First-principles data

* pyrite-type CoSe$_{2}$: DFT-PBEsol Poisson's ratio (Hill average) 0.242, longitudinal speed of sound in a polycrystal 5.583 km/s, transverse speed of sound in a polycrystal 3.259 km/s, elastic Debye temperature 429.8 K; vs measured: Debye temperature 345 K (calorimetric, low-temperature specific heat)
* MgGeO3 (R-3c): DFT-PBEsol density 4.443 g/cm³, mean distance to the nearest neighbour 1.791 Å, lattice constant a 5.128 Å, lattice constant c 14.27 Å, mean distance from the Ge site to its 3 nearest neighbours 1.719 Å; vs measured: MgGeO3 (ilmenite, R-3): density 4.97 g/cm³